alpha-Ta₂C was studied in DFT-r2SCAN, where its resistivity times mean free path, ρλ (in the basal plane) equals 23.38 10⁻¹⁶ Ω m² and its resistivity times mean free path, ρλ (along c) equals 18.71 10⁻¹⁶ Ω m².
Within DFT-PBEsol, Zr₂NbCN₂ in No. 164 is found to have a volume of 11.6 Å³/atom.
Within vdW-DF-C09, AgGaTe₂ in No. 122 is found to have a volume of 31.0 Å³/atom. When it is measured, the volume is 29.51 Å³/atom (diffraction).
Within DFT-r2SCAN, rock-salt SrS in No. 225 (uniaxial ε_[111] = +3.6%, ε_⊥ = 0) is found to have an energy relative to the unstrained cell of 8.703 meV/atom and a uniaxial stress, positive in tension of 3.136 GPa.
Within DFT-PBEsol, zinc-blende AlP ((001) plane strained biaxially by -2%) is found to have a longitudinal speed of sound in a polycrystal of 8.025 km/s, a transverse speed of sound in a polycrystal of 4.349 km/s and an elastic Debye temperature of 532.1 K. When unstrained AlP (F-43m) is measured, the Debye temperature is 687 K (300 K).
ScGaN2 in R-3m (at 16 GPa) was studied in DFT-PBEsol, where its change in volume equals -6.165 %.
Within Stillinger-Weber (force field), cubic ZnSe is found to have a volume of 22.8 Å³/atom. As measured, it has a volume of 22.55 Å³/atom (diffraction).
TaReMoP₃ in No. 174 was studied in DFT-PBEsol (remark: doubtful), where its electron-phonon coupling constant λ equals 0.325.